Formula  Space group  Case  Functional  Mean atomic volume [Å³ per atom]  expt.
CdAu₂Th₂  P4/mbm, tetragonal  -  r2SCAN meta-GGA  25.6  -
δ3-MoN  -  -  r2SCAN meta-GGA  10.1  volume 10.01 Å³/atom (diffraction)
PtK₂P₂  Cmcm, orthorhombic  -  r²SCAN+rVV10  25.7  -
RbBF₄  P2₁3, cubic  without spin polarization  r2SCAN meta-GGA  16.9  RbBF4 (Pnma): volume 15.61 Å³/atom (diffraction)